Calculated properties

Rh2CuSe4 [I41/amd], neutral point defect V_Rh, calculated in a cell of 28 atoms by PBEsol -> electronic density of states near the Fermi level (within about 0.4 eV) 0.521 states/eV per atom
ZrTiS2Se2 [P3m1], neutral S vacancy (next to 3 Zr), under -3% of biaxial strain in the (0001) plane, 24-atom cell, from the pure elements by SevenNet-l3i5+D3(BJ) (machine-learned potential) -> defect formation enthalpy ΔH_f 3.09 eV
Cr2ICl2Br3, 2D form by PBEsol -> maximum local spin moment 2.823 Bohr magnetons
ordered Sn0.75Ge0.25Se [Cm], 2D form, 2 monolayers by rev-vdW-DF2 (remark: doubtful) -> CBM depth below vacuum 3.80 eV
α-GeSe [Pnma], sheet, 2 layers by HSE06@PBE -> CBM depth below vacuum 3.33 eV [expt.: GeSe (Pnma): electron affinity = 4.27 eV (ionisation energy less the band gap)]
Bi4PO4Cl [C2/m], (010) surface, slab thickness = 5.8 Å by WC (remark: doubtful) -> work function 3.58 eV
ordered Ga0.5Al0.5P [R3m], neutral point defect V_P (next to 3 Al and 1 Ga), vs. pure elements, 28 atoms/cell by MACE-MPA-0 (machine-learned potential) -> defect formation enthalpy ΔH_f 3.13 eV
platinum diselenide, neutral point defect Se_Pt in a sheet, calculated in a cell of 36 atoms by HSE06 -> CBM depth below vacuum 4.32 eV
rocksalt lithium hydride, (110) surface, slab thickness = 18.3 Å by PBE -> surface energy σ 0.81 J/m2
iron(III) niobate [Cmmm], (100) surface, slab thickness = 6.5 Å by PBEsol (remark: not the ground state) -> calculated E_g 0.00 eV [expt.: bulk FeNbO4 (alloy, Pbcn): band gap = 2.08 eV (photoelectrochemical spectral response)]
MoTaS4 [C2/m] by PBE+D3(BJ) -> unit-cell parameter a 24.49 Å, lattice constant b 3.234 Å, unit-cell parameter c 5.607 Å, theoretical density 6.221 g/cc, nearest-neighbor distance averaged over all atoms 2.422 Å, cell angle beta (conventional cell) 103.1 °
face-centered cubic titanium, (110) surface, slab thickness = 8.6 Å by rev-vdW-DF2 -> work function 3.37 eV [expt.: Ti (P63/mmc): work function = 4.1 eV (photoelectric)]
ordered PbS0.8Se0.2 [Immm], (010) surface, slab thickness = 11.9 Å by PBEsol -> nearest-neighbor distance averaged over all atoms 2.760 Å, height difference between the highest and lowest nuclei in the film 9.312 Å, minimum atomic pair distance r_min 2.727 Å
ordered Zr0.5Ti0.5N [R-3m] by optB88-vdW -> electronic density of states near the Fermi level (within about 0.4 eV) 0.361 states/eV per atom
AuPdPt2 [Pmm2] by PBE -> unit-cell parameter a 2.787 Å, lattice constant b 4.780 Å, unit-cell parameter c 4.843 Å, theoretical density 17.85 g/cc, nearest-neighbor distance averaged over all atoms 2.776 Å, average distance between Pt and its 12 nearest neighbours 2.837 Å
ZnCdSSe [P3m1], point defect As_S (next to 3 Cd and 1 Zn), substituted fraction x = 1/8 by PBE -> substitutional energy 2.21 eV